DFT results

At the GGA-PBE level, CaAgP (P-62m) (+0.5% uniaxial strain along [0001]) shows a volume of 20.2 Å³ per atom. In experiments on unstrained CaAgP (P-62m), the volume is 19.93 Å³/atom (diffraction).
According to GGA-PBEsol, NiSi2 (No. 225) has a density of states within about 0.2 eV of the Fermi level of 0.298 states/eV per atom, a mean Fermi velocity of 6.612 10⁵ m/s, a shear modulus (Hill average) of 51.67 GPa, a Young's modulus (Hill average) of 139.8 GPa, an elastic constant C11 of 198.6 GPa and an elastic constant C12 of 138.6 GPa.
At the TPSS level, Pd2Au3Ag (No. 12) shows a density of states within about 0.2 eV of the Fermi level of 0.343 states/eV per atom.
According to PET-OMat-S (machine-learned potential), SnSi2Ge3 (No. 156) (-0.8% (11-20) biaxial strain) has an energy relative to the unstrained cell of 1.321 meV/atom and a mean in-plane stress, positive in tension of -1.075 GPa.